How well do first-principles methods describe L12 FePt3?

Volume
- expt.: 14.42 Å³/atom (diffraction)
- calculated, DFT (PBEsol): 14.32 Å³/atom
- calculated, DFT (r2SCAN): 14.65 Å³/atom
- calculated, PBE0: 14.75 Å³/atom
- calculated, PET-OMat (a learned potential that was trained on PBE), at its own relaxed structure and not DFT's: 14.91 Å³/atom
- calculated, PET-OMATPES (a learned potential that was trained on r2SCAN), at its own relaxed structure and not DFT's: 14.71 Å³/atom
- calculated, OFR2: 14.42 Å³/atom
- calculated, EAM (force field): 13.92 Å³/atom
- calculated, GAM: 15.19 Å³/atom
- calculated, r2SCAN-L: 14.95 Å³/atom
- calculated, hybrid DFT (HSE06): 14.74 Å³/atom
- calculated, DFT-LDA: 13.96 Å³/atom
- calculated, r2SCANh: 14.68 Å³/atom
- calculated, DFT (PBE): 14.89 Å³/atom
- calculated, r2SCAN+rVV10: 14.49 Å³/atom